CoNb<sub>2</sub>(101) (I4/mcm), film thickness 7.7 Å
functional: r2SCAN+rVV10
WF: 4.20 eV

HfO<sub>2</sub> (Pbcn)
functional: MACE-MPA-0 (machine-learned potential)
atomic volume: 12.4 Å^3/atom
experimental value: HfO2 (P21/c): volume 11.53 Å³/atom (diffraction)

Rh3Sn (Pm-3m), (111) surface, 11.3 Å film
functional: PBEsol
WF: 4.78 eV

PbSn2S2Se (Cmc21), (001) surface, 8.8 Å film
functional: PBEsol
VBM depth below vacuum: 4.70 eV

AsAuSr(11-20) (P6<sub>3</sub>/mmc), film thickness 8.9 Å
functional: HSE06
VBM depth below vacuum: 3.97 eV

BiSb3S3Te3, sheet
functional: PBEsol
lattice parameter a: 4.091 Å
b: 7.069 Å
thickness between the outermost atoms: 7.428 Å

Bi<sub>2</sub>CuO<sub>4</sub>(100) (I4/mmm), film thickness 9.8 Å
functional: LDA
density of states within about 0.2 eV of the Fermi energy: 0.370 states/eV per atom

9R-BaO<sub>3</sub>Ru, point defect N<sub>O</sub> (site 1 of 2), sublattice concentration 1/18
functional: PBEsol
density of states within about 0.4 eV of the Fermi energy: 0.520 states/eV per atom

HfS<sub>2</sub>Te<sub>2</sub>Zr, neutral point defect V<sub>Te</sub> in a sheet, 36-atom supercell, referenced to the pure elements
functional: PBEsol
energy of formation: 1.98 eV

Ba<sub>2</sub>BiHgSb(100) (Cmc2<sub>1</sub>), film thickness 4.9 Å
functional: r2SCAN+D4+SOC
remark: doubtful: it includes the strain energy of another functional's geometry
surface energy: 0.58 J m⁻²

BiF<sub>6</sub>Ni (R-3), point defect Zn<sub>Ni</sub>, sublattice concentration 1/4
functional: r2SCAN+rVV10
remark: doubtful: the cells may differ in a second way, such as a distortion that only some of them made, so their differences needn't come from the stated change
net spin magnetic moment per cell: 2.026 μB
maximum local spin moment: 0.870 μB

Hf2ScRh2In3 (Ama2)
functional: vdW-DF-C09
remark: doubtful: it includes the strain energy of another functional's geometry
enthalpy of mixing ΔH<sub>mix</sub> from the P-62m end members Hf<sub>3</sub>Rh<sub>2</sub>In<sub>3</sub> and Sc<sub>3</sub>Rh<sub>2</sub>In<sub>3</sub>: -3.018 meV/atom